Task: estimate the PET-MAD-S 1.6+D3(BJ) (machine-learned potential) result for In2YN3 (P-3m1) (remark: without LO-TO splitting).
Answer: highest zone-center phonon 582 cm-1

Task: estimate the PET-OMAD-S (machine-learned potential) result for a two-dimensional (2D) nanosheet of InI3 (remark: without LO-TO splitting).
Answer: highest zone-center phonon 173 cm-1

Task: estimate the PBE+D3 result for ZnLiN (F-43m) (+1.6% biaxial strain in the (110) plane) (remark: without LO-TO splitting).
Answer: highest zone-center phonon 532 cm-1

Task: estimate the GGA-PBEsol result for zinc-blende Sn0.5Ge0.5 (at 1.5 GPa) (remark: without LO-TO splitting).
Answer: highest zone-center phonon 236 cm-1

Task: estimate the rigid-ion Morse (force field) result for Ti2SrBaO6 (Cm) (+1% biaxial strain in the (001) plane) (remark: doubtful; without LO-TO splitting).
Answer: highest zone-center phonon 697 cm-1

Task: estimate the GGA-PBE result for HfZrN2 (P-6m2) (remark: without LO-TO splitting).
Answer: highest zone-center phonon 632 cm-1

Q: What does SevenNet-l3i5 (machine-learned potential) give for PbGeTi2O6 (P4/mmm) (remark: without LO-TO splitting)?
A: The highest zone-center phonon is 787 cm-1.

Q: What does LDA give for ordered Hf0.5Zr0.5C (P4/mmm) (-1.5% uniaxial strain along [100]) (remark: without LO-TO splitting)?
A: The highest zone-center phonon is 571 cm-1.

Task: estimate the GGA-PBEsol result for ordered Cd0.5Zn0.5Se (P3m1) (at 2 GPa) (remark: without LO-TO splitting).
Answer: highest zone-center phonon 221 cm-1

Q: What does MACE-MPA-0 (machine-learned potential) give for SiO2 (P6222) (-3% biaxial strain in the (10-10) plane) (remark: without LO-TO splitting)?
A: The highest zone-center phonon is 1208 cm-1.
When unstrained SiO2 (P42/mnm) is measured, the highest zone-centre phonon is 966.2 cm⁻¹ (Raman).

Q: What does MACE-MPA-0 (machine-learned potential) give for SnInNb6 (Pm-3) (remark: without LO-TO splitting)?
A: The highest zone-center phonon is 119 cm-1.

Task: estimate the r²SCAN result for GaSb (remark: without LO-TO splitting).
Answer: highest zone-center phonon 223 cm-1
In the lab, GaSb (F-43m) shows a highest zone-centre phonon of 226 cm⁻¹ (by Raman scattering, on a bulk sample).